Task: estimate the PET-MAD-S 1.6 (machine-learned potential) result for ZnPtAs2 [R3m].
Answer: volume 21.9 Å³ per atom

In the lab, unstrained BaAg5 (P6/mmm) shows a = 5.803, c = 4.612 Å (diffraction).
Q: What does DFT (PBEsol) give for hexagonal BaAg5 [P6/mmm] (+0.8% biaxial strain parallel to (0001))?
A: The lattice constant a is 5.778 Å, the lattice constant c is 4.525 Å, the density is 8.588 g/cm³, the mean distance to the nearest neighbour is 2.898 Å, the shortest distance from Ba to its first shell of neighbours is 3.336 Å and the longest distance from Ba to its first shell of neighbours is 3.670 Å.

Q: What does AM05 give for trigonal Ta2NbCrN4 [P3m1] (+1.2% biaxial strain parallel to (0001)) (remark: doubtful)?
A: The volume is 12.2 Å³ per atom.

Q: What does DFT (PBEsol) give for orthorhombic Li2TaNbO6 [Amm2] (ε_biax = +4.5% in the (100) plane, all other strains zero) (remark: doubtful)?
A: The hole mass (harmonic mean over directions) is 3.999 m_e.

Q: What does DFT (PBE) give for CaMg4Y [P-6m2] (+1.6% biaxial strain in the (0001) plane)?
A: The density of states within about 0.4 eV of the Fermi level is 0.836 states/eV per atom.

Q: What does DFT (PBE) give for fluorite-type platinum dialuminide (+2% biaxial strain parallel to (001))?
A: The density of states within about 0.2 eV of the Fermi level is 0.405 states/eV per atom, the mean Fermi velocity is 9.709 10⁵ m/s, the energy relative to the unstrained cell is 6.223 meV/atom and the mean in-plane stress, positive in tension is 2.949 GPa.

Q: What does DFT (PBE) give for tetragonal Sr2ZrPbO6 [P4/mmm]?
A: The density is 6.327 g/cm³, the mean distance to the nearest neighbour is 2.260 Å, the lattice constant a is 5.946 Å, the lattice constant c is 4.228 Å and the mean distance from the Sr site to its 12 nearest neighbours is 2.979 Å.

Task: estimate the PET-OMAD-S (machine-learned potential) result for tetragonal AgCu11Al4 [P-4m2].
Answer: formation energy -0.17 eV per atom

Task: estimate the PBE+D3 result for tetragonal MgCdZn2O4 [I4/mmm].
Answer: electron effective mass 0.18 electron masses

Task: estimate the DFT (PBEsol) result for cubic CrHfF6 [Fm-3m].
Answer: density of states within about 0.2 eV of the Fermi level 0.540 states/eV per atom, spin polarisation near the Fermi level 100 % and largest spin moment on one atom 3.499 μB

Task: estimate the DFT (PBE) result for K2NiF4 [I4/mmm].
Answer: calculated band gap 1.69 eV

Task: estimate the PBE+D3(BJ) result for monoclinic WMoSe2Te2 [P2_1/m] (-1.6% biaxial strain parallel to (001)).
Answer: longest distance from Se to its first shell of neighbours 2.645 Å and strain normal to the (001) plane 1.997 %

Task: estimate the SCAN result for monoclinic hafnium zirconate (HfZrO4) [P2_1/m] (ε_[100] = +1%, uniaxial).
Answer: calculated band gap 4.83 eV

Task: estimate the DFT (PBEsol) result for a 2D slab of HfZrSn2Se8 (uniaxially strained by +2.4% along a shortest lattice vector, transverse dimensions unchanged).
Answer: energy relative to the unstrained cell 4.739 meV/atom and uniaxial stress, positive in tension 1.438 N/m

Q: What does DFT (PBE) give for InCrBr3 [P21/c] (remark: doubtful: it includes the strain energy of another functional's geometry)?
A: The formation energy is -0.72 eV per atom.

Task: estimate the DFT (PBEsol) result for rhombohedral AuCu6 [R-3m] (ε_[0001] = -0.5%, uniaxial).
Answer: lattice constant a 2.634 Å, lattice constant c 43.18 Å, density 11.10 g/cm³, mean distance to the nearest neighbour 2.509 Å, shortest distance from Au to its first shell of neighbours 2.634 Å and longest distance from Au to its first shell of neighbours 2.728 Å